First-principles data

TiSi₂ (Cmcm)
functional: r²SCAN
bulk modulus B_0: 139 GPa
experiment: TiSi2 (Fddd): bulk modulus 148.9 GPa (single crystal, Hill average of Nakamura's measured elastic constants)